## Pt3RuGeSi3 (Pm)
PET-OMat-S (machine-learned potential) results
remark: without LO-TO splitting
highest-frequency Γ mode without LO–TO splitting: 396 cm⁻¹

## ordered Sn0.25Si0.25Ge0.5 (P3m1), +2% (0001) biaxial strain
PBE results
remark: without LO-TO splitting
highest-frequency Γ mode without LO–TO splitting: 336 cm⁻¹

## ZnHgMgTe3 (P3m1)
SevenNet-l3i5 (machine-learned potential) results
remark: without LO-TO splitting
highest-frequency Γ mode without LO–TO splitting: 173 cm⁻¹

## rock salt VN
MACE-MPA-0 (machine-learned potential) results
remark: without LO-TO splitting
highest-frequency Γ mode without LO–TO splitting: 234 cm⁻¹

## SbF3 (Fm-3m)
PBE results
remark: without LO-TO splitting
highest-frequency Γ mode without LO–TO splitting: 342 cm⁻¹

## Co4MoAl (F-43m)
PET-OMat-S (machine-learned potential) results
remark: without LO-TO splitting
highest-frequency Γ mode without LO–TO splitting: 414 cm⁻¹

## Ru2GeO (P-6m2)
MACE-MPA-0 (machine-learned potential) results
remark: without LO-TO splitting
highest-frequency Γ mode without LO–TO splitting: 378 cm⁻¹

## Al2GaPAs2 (P3m1), uniaxial strain ∥ [0001]: +0.75%
PBE results
remark: without LO-TO splitting
highest-frequency Γ mode without LO–TO splitting: 396 cm⁻¹

## ordered Ge0.875Si0.125 (P3m1)
GFN1-xTB (tight binding) results
remark: without LO-TO splitting
highest-frequency Γ mode without LO–TO splitting: 316 cm⁻¹

## HfSSe (P3m1), +1.5% biaxial strain in (0001), no Poisson relaxation
LDA results
remark: without LO-TO splitting
highest-frequency Γ mode without LO–TO splitting: 295 cm⁻¹

## Sc2Te3, 2D form
r²SCAN results
remark: without LO-TO splitting
highest-frequency Γ mode without LO–TO splitting: 252 cm⁻¹

## R8 Si, 7.5 GPa
PET-OMAD-S (machine-learned potential) results
remark: without LO-TO splitting
highest-frequency Γ mode without LO–TO splitting: 537 cm⁻¹
experiment: Si (Fd-3m) at ambient pressure: highest zone-centre phonon 520 cm⁻¹ (Raman scattering)

## Ni5Co6Ru3 (P3m1)
SevenNet-0 (machine-learned potential) results
remark: without LO-TO splitting
highest-frequency Γ mode without LO–TO splitting: 316 cm⁻¹

## γ-MoC (P-6m2)
PBE results
remark: without LO-TO splitting
highest-frequency Γ mode without LO–TO splitting: 594 cm⁻¹

## hcp Mg (P63/mmc), +1.5% biaxial strain in the (10-10) plane
MEAM (force field) results
remark: without LO-TO splitting
highest-frequency Γ mode without LO–TO splitting: 234 cm⁻¹
experiment: unstrained Mg (hcp, P63/mmc): highest zone-centre phonon 7.23 THz (290 K, Γ3+ mode, from force-constant fit to measured phonon data)

## ordered Hf0.5Ti0.5N (P4/mmm), uniaxial strain ∥ [110]: -0.8%
r²SCAN results
remark: without LO-TO splitting
highest-frequency Γ mode without LO–TO splitting: 589 cm⁻¹

## ordered Ge0.25Si0.75O2 (C2/m), -2.4% (001) biaxial strain
rigid-ion Morse (force field) results
remark: without LO-TO splitting
highest-frequency Γ mode without LO–TO splitting: 1058 cm⁻¹

## PbSi5C3Ge3 (P3m1)
PET-OMat-S (machine-learned potential) results
remark: without LO-TO splitting
highest-frequency Γ mode without LO–TO splitting: 776 cm⁻¹

## VTi4C5 (R-3m)
PET-OMAD-S (machine-learned potential) results
remark: without LO-TO splitting
highest-frequency Γ mode without LO–TO splitting: 706 cm⁻¹

## SnSi3Ge4 (P-4m2), -1.6% uniaxial strain along [001]
PET-MAD-S 1.6 (machine-learned potential) results
remark: without LO-TO splitting
highest-frequency Γ mode without LO–TO splitting: 397 cm⁻¹

## Ta2LiKO6 (Cmmm)
PBE results
remark: without LO-TO splitting
highest-frequency Γ mode without LO–TO splitting: 891 cm⁻¹

## SnY2SrO6 (R32)
PBE results
remark: without LO-TO splitting
highest-frequency Γ mode without LO–TO splitting: 644 cm⁻¹

## Cd3Zn3Se2Te4 (P3m1)
PET-MAD-S 1.6 (machine-learned potential) results
remark: without LO-TO splitting
highest-frequency Γ mode without LO–TO splitting: 220 cm⁻¹

## MoW2Si6 (C222), -1.2% (100) biaxial strain
PET-OMat-S (machine-learned potential) results
remark: without LO-TO splitting
highest-frequency Γ mode without LO–TO splitting: 430 cm⁻¹

## Si2GeSn (P3m1)
MACE-MPA-0 (machine-learned potential) results
remark: without LO-TO splitting
highest-frequency Γ mode without LO–TO splitting: 393 cm⁻¹

## LaB6 (Pm-3m)
PET-OMat-S (machine-learned potential) results
remark: without LO-TO splitting
highest-frequency Γ mode without LO–TO splitting: 1263 cm⁻¹
experiment: highest zone-centre phonon 1256 cm⁻¹ (single crystal, A1g mode, highest of the Raman-active modes, Raman scattering)

## VS2 (P-3m1), +3.6% biaxial strain in the (0001) plane
rVV10 results
remark: without LO-TO splitting
highest-frequency Γ mode without LO–TO splitting: 373 cm⁻¹
experiment: unstrained VS2 (P-3m1): highest zone-centre phonon 390 cm⁻¹ (powder, 5 K, far-infrared absorption in a CsI pellet)

## CoRuMoNb (Pmmm)
PBEsol results
remark: without LO-TO splitting
highest-frequency Γ mode without LO–TO splitting: 267 cm⁻¹

## rock-salt TiN (Fm-3m)
PBEsol results
remark: without LO-TO splitting
highest-frequency Γ mode without LO–TO splitting: 535 cm⁻¹

## TaS2, 2D form
PBEsol results
remark: without LO-TO splitting
highest-frequency Γ mode without LO–TO splitting: 376 cm⁻¹

## Ba2CaMoO6 (Fm-3m)
PBE+U results
remark: without LO-TO splitting
highest-frequency Γ mode without LO–TO splitting: 766 cm⁻¹
experiment: highest zone-centre phonon 802 cm⁻¹ (powder, Raman)

## Al2NP (P3m1), at 5 GPa
PET-OMat-S (machine-learned potential) results
remark: without LO-TO splitting
highest-frequency Γ mode without LO–TO splitting: 653 cm⁻¹